Crystal, Space group, Case, measured, Functional, Remark, Result
ScY2InO6, R3, -, -, rSCAN, doubtful, hole effective mass (harmonic mean over directions) 3.154 m₀
rhombohedral In₄GaAl₂As₇, "R3m, No. 160", -, -, LDA, -, atomic volume 25.5 Å³/atom
trigonal ordered Mg₀.₅Zn₀.₅O, "P3m1, No. 156", +1.5% biaxial strain in the (0001) plane, -, optB88-vdW, -, wavenumber of the lowest-lying optical phonon at the Brillouin zone centre (negative if imaginary) 146.0 cm^-1
tetragonal Pb₂RuNbO₆, "P4/mmm, No. 123", +2% biaxial strain in the (001) plane, -, PBE, -, atomic volume 13.5 Å³/atom
cubic Rb₂AgInF₆, "Fm-3m, No. 225", -, -, r²SCAN, doubtful, hole effective mass (harmonic mean over directions) 2.048 m₀
trigonal ordered Hf₀.₂₅Zr₀.₂₅Ti₀.₅W₂, "P3m1, No. 156", +1.2% biaxial strain in the (0001) plane, -, LDA, -, theoretical E_gap 0.00 eV
HfNiSi, F-43m, -, -, PBEsol, without LO-TO splitting, top zone-centre optical mode 310 cm^-1
trigonal ordered Sn₀.₅Si₁.₅Ge₃Pb, "P31m, No. 157", -0.8% biaxial strain in the (0001) plane, -, r²SCAN, -, relative change in the (0001) interplanar spacing 0.241 %
trigonal Ga₂CS, "P3m1, No. 156", +3.6% biaxial strain in the (10-10) plane, -, PBEsol, -, unit cell dimension c 6.355 Å; mass density 4.435 g/cc
monoclinic SnSi₂O₆, "C2, No. 5", -, -, HSE06@PBE, -, theoretical lowest direct bandgap 5.497 eV
TaTiN2, Imm2, +3% biaxial strain in the (010) plane, -, PBEsol, -, electronic density of states near the Fermi level (within about 0.2 eV) 0.722 states/eV per atom; average Fermi velocity 2.343 10⁵ m/s; elastic strain energy 39.39 meV/atom; direction-averaged in-plane stress σip (positive for tension) 19.57 GPa
In3GaSe2S2, P3m1, at 6 GPa, -, PBE+D3(BJ), -, relative volume variation -12.45 %
ilmenite-type LiNbO₃, "R-3, No. 148", "-2.25% biaxial strain in the (0001) plane, other dimensions held", "unstrained LiNbO3 (R3c): optical gap = 3.68 eV (direct, stoichiometric composition)", PBEsol, -, theoretical E_gap 3.92 eV
rhombohedral HfZr₂CrF₁₂, "R-3m, No. 166", -, -, PBE, -, net magnetization 0.28 μB per atom
Bi₂Ga₂As₃Br₃, -, two-dimensional structure, -, rVV10, without LO-TO splitting, top zone-centre optical mode 308 cm^-1
cubic BAs, "F-43m, No. 216", -, "shear modulus = 128 GPa (cubic), Young's modulus = 388 GPa (cubic, single crystal), C11 = 285 GPa (cubic, single crystal, 298 K), C12 = 79.5 GPa (cubic, single crystal, 298 K), C44 = 149 GPa (zinc blende, single crystal, 300 K, picosecond ultrasonics with literature bulk modulus)", r²SCAN, -, G_VRH 136.9 GPa; polycrystalline Young's modulus (Hill) 310.9 GPa; C11 290.3 GPa; C12 68.10 GPa; C44 157.4 GPa